First-principles data

| crystal | space group | system | theory | cell volume per atom [Å³/atom] | measured |
|---|---|---|---|---|---|
| MnNa₂P | P4/nmm | - | r2SCAN | 23 | - |
| MgO₃V | R3c | - | r2SCAN | 10 | MgO3V (Cmmm): volume 13.88 Å³/atom (diffraction) |
| BBeCo₃Zr | P6/mmm | spin-restricted | r2SCAN | 11 | - |
| ilmenite-type MnSnO3 | R-3 | - | r²SCAN+rVV10 | 12 | volume 12.02 Å³/atom (diffraction) |
| AuCuLi₂O₄ | Fmmm | - | r2SCAN | 11 | - |
| Cd₅Cu₂Rb₄S₈ | P-42m | - | r2SCAN | 26 | - |
| KNaO₄S | P31c | - | r2SCAN | 16 | KNaO4S (P3m1): volume 13.96 Å³/atom (diffraction) |
| Fe₃O₆Ta | P1 | - | r²SCAN+U | 11 | - |
| α-N₂SZr₂ | - | - | PBE | 15 | volume 14.43 Å³/atom (diffraction) |
| B₂CaO₄ | P2₁ | - | r2SCAN | 9 | B2CaO4 (Pccn): volume 10.35 Å³/atom (diffraction) |
| CrN₂Ti | R-3m | - | PBE | 9 | - |
| FeNa₂O₃ | Cmc2₁ | - | r²SCAN+U | 14 | - |
| GeScZr | P4/nmm | - | r2SCAN | 21 | - |
| CsTl2BiBr6 | P21 | - | r²SCAN+rVV10 | 37 | - |
| Be₅GeN₂O₄ | P-4m2 | - | r2SCAN | 8 | - |
| Br₆MnNaRu | P312 | - | r²SCAN+U+rVV10 | 25 | - |
| MnO₄Sb | P2₁/c | - | r²SCAN+U | 11 | - |
| Ag3FeCl6 | P21/c | - | r²SCAN+rVV10 | 21 | - |
| B2 AlPt | - | spin-restricted | r2SCAN | 14 | - |
| Al₂NbO₆Rb | P-31m | - | r²SCAN+rVV10 | 15 | - |
| AgPbF8 | P-1 | - | r2SCAN | 15 | - |
| CaBi2O6 | P-31m | - | PBE | 15 | - |
| BKS₃ | P2₁/c | - | r2SCAN | 23 | - |
| O₄SiZn₂ | I-42d | - | r2SCAN | 11 | O4SiZn2 (R-3): volume 12.46 Å³/atom (diffraction) |